Computed values

Cd$_{4}$Mg$_{3}$S$_{2}$Se$_{5}$ (R3m), biaxially strained by -1.2% in the (11$\bar{2}$0) plane by SevenNet-l3i5+D3(BJ) (machine-learned potential) => cell volume per atom 20.6 Å3/atom
ordered PbSe$_{0.5}$Te$_{0.5}$ (Cm) by r²SCAN-L => theoretical electronic band gap 0.84 eV [lab value: PbSe0.5Te0.5 (alloy, Fm-3m): band gap = 0.3 eV (300 K, optical gap)]